Calculated properties

When wolfram (space group Im$\bar{3}$m, no. 229) is calculated with WC, the Voigt-Reuss-Hill Poisson ratio ν$_{VRH}$ is 0.294, the v$_L$ (polycrystal) is 5.323 km/s, the transverse acoustic velocity v$_T$ in polycrystalline form is 2.875 km/s and the Debye temperature from elastic constants is 380.4 K. Measurements on it find a Poisson's ratio of 0.284 (bcc), a longitudinal speed of sound of 5.216 km/s (298 K, quasi-isotropic), a transverse speed of sound of 2887 m/s, or 2.887 km/s (293 K) and a Debye temperature of 405 K (calorimetric, low-temperature limit).
When C15 Laves phase TaV$_2$ is calculated with vdW-DF2, the Voigt-Reuss-Hill Poisson ratio ν$_{VRH}$ is 0.391, the v$_L$ (polycrystal) is 4.924 km/s, the transverse acoustic velocity v$_T$ in polycrystalline form is 2.086 km/s and the Debye temperature from elastic constants is 279.4 K. Measurements on TaV2 (Fd-3m) find a Poisson's ratio of 0.375 (300 K, resonant ultrasound spectroscopy) and a Debye temperature of 295 K (polycrystal, from elastic constants, resonant ultrasound spectroscopy).
When NiSi2 (space group Fm-3m) is calculated with DFT-HSE06, the Voigt-Reuss-Hill Poisson ratio ν$_{VRH}$ is 0.351, the v$_L$ (polycrystal) is 6.872 km/s, the transverse acoustic velocity v$_T$ in polycrystalline form is 3.293 km/s and the Debye temperature from elastic constants is 468.7 K.
When the V-Ru compound VRu$_3$ (space group Pm$\bar{3}$m, no. 221) is calculated with DFT-PBEsol, the Voigt-Reuss-Hill Poisson ratio ν$_{VRH}$ is 0.287, the v$_L$ (polycrystal) is 6.780 km/s, the transverse acoustic velocity v$_T$ in polycrystalline form is 3.707 km/s and the Debye temperature from elastic constants is 519.9 K.
When PdGa (space group Pm-3m) is calculated with DFT-r2SCAN, the Voigt-Reuss-Hill Poisson ratio ν$_{VRH}$ is 0.411, the v$_L$ (polycrystal) is 4.380 km/s, the transverse acoustic velocity v$_T$ in polycrystalline form is 1.704 km/s and the Debye temperature from elastic constants is 235.4 K.
When the barium ruthenium niobium oxide Ba$_2$RuNbO$_6$ (space group Fm$\bar{3}$m, no. 225) is calculated with SevenNet-l3i5 (machine-learned potential), the Voigt-Reuss-Hill Poisson ratio ν$_{VRH}$ is 0.311, the v$_L$ (polycrystal) is 6.219 km/s, the transverse acoustic velocity v$_T$ in polycrystalline form is 3.255 km/s and the Debye temperature from elastic constants is 450.9 K.